InBN$_2$ (Pmmn) was studied in HSE06@PBE, where its calculated minimum direct energy gap equals 1.719 eV.
Within HSE06@PBE, ZnCd$_2$MgS$_4$ (Pm) (+1.2% biaxial strain in the (001) plane) is found to have a calculated minimum direct energy gap of 2.655 eV.
Sb$_2$Se$_2$Te (R$\bar{3}$m) (+3% biaxial strain in the (0001) plane) was studied in PBE+D3 (remark: doubtful: the gap is so narrow that the bands may be crossed or inverted), where its calculated minimum direct energy gap equals 0.040 eV.
beta-silicon nitride (P6$_3$/m) (started as P63/m) was studied in HSE06@PBE, where its calculated minimum direct energy gap equals 6.033 eV. Measurements on Si3N4 (γ, spinel, Fd-3m) find a band gap of 5.05 eV (direct).
clinopyroxene calcium magnesium metasilicate (-0.75% uniaxial strain along [010]) was studied in PBE0@PBE, where its calculated minimum direct energy gap equals 7.564 eV.
ZnO (F-43m) was studied in PBEsol+U, where its calculated minimum direct energy gap equals 1.110 eV. As measured, ZnO (F-43m) has a band gap of 3.27 eV (zinc blende).
Within HSE06@PBE, K$_2$SeBr$_6$ (potassium hexabromoselenate) (Fm$\bar{3}$m) is found to have a calculated minimum direct energy gap of 2.986 eV.
Within HSE06@PBE, Al$_2$GaP$_2$As (Cm) (+1% biaxial strain in the (001) plane) is found to have a calculated minimum direct energy gap of 2.191 eV.
BaPbO$_3$ (barium metaplumbate) (Imma) (-1% uniaxial strain along [100]) was studied in HSE06@PBE, where its calculated minimum direct energy gap equals 0.502 eV.
Within HSE06@PBE, Mg2GeSiO6 (R3) (-3.6% biaxial strain in the (0001) plane) is found to have a calculated minimum direct energy gap of 7.238 eV.
LiNaCl$_2$ (P4/mmm) (-1.5% biaxial strain in the (001) plane) was studied in B3LYP, where its calculated minimum direct energy gap equals 7.255 eV.
Ba3Ti2SnO9 (Cmmm) was studied in r²SCAN+D3(BJ)-ATM, where its calculated minimum direct energy gap equals 2.769 eV.
NbTaLi$_2$O$_6$ (Pmm2) was studied in HSE06@PBE, where its calculated minimum direct energy gap equals 3.986 eV.
Within DFT (PBE), LiBGeO4 (I-4) (+2.4% biaxial strain in the (001) plane, other dimensions held) is found to have a calculated minimum direct energy gap of 4.955 eV.
Within DFT (PBEsol), GaAl2N3 (Cm) is found to have a calculated minimum direct energy gap of 3.085 eV. In the lab, GaAl2N3 (alloy, P63mc) shows a band gap of 4.87 eV (film, optical transmittance and reflectance).
InSc$_4$YN$_6$ (Cm) (+1.2% shear strain between [010] and [001]) was studied in hybrid DFT (HSE06), where its calculated minimum direct energy gap equals 1.933 eV.